With DFT (PBEsol), we obtain for Mg5ZnS6 [C2/m] a mean distance from the S site to its 6 nearest neighbours of 2.577 Å. Calculations on NiCuAl [Cm, monoclinic] (uniaxial strain ∥ [001]: -1.2%) with DFT (PBE) yield a lattice constant a of 10.85 Å, a lattice constant b of 2.721 Å, a lattice constant c of 5.140 Å, a density of 6.706 g/cm³, a mean distance to the nearest neighbour of 2.479 Å and a shortest distance from Ni to its first shell of neighbours of 2.452 Å. With DFT (PBE), we obtain for cubic PbHfO3 [Pm-3m, cubic] a theoretical smallest direct gap of 2.477 eV. In experiments on PbHfO3 (perovskite, Pbam), the band gap is 3.4 eV (optical measurement). Calculations on ordered Ga0.5Al0.5P [P-4m2, tetragonal] (ε_biax = +2.4% in the (110) plane) with PET-OMAD-S (machine-learned potential) yield an energy relative to the unstrained cell of 8.444 meV/atom and a mean in-plane stress, positive in tension of 2.714 GPa.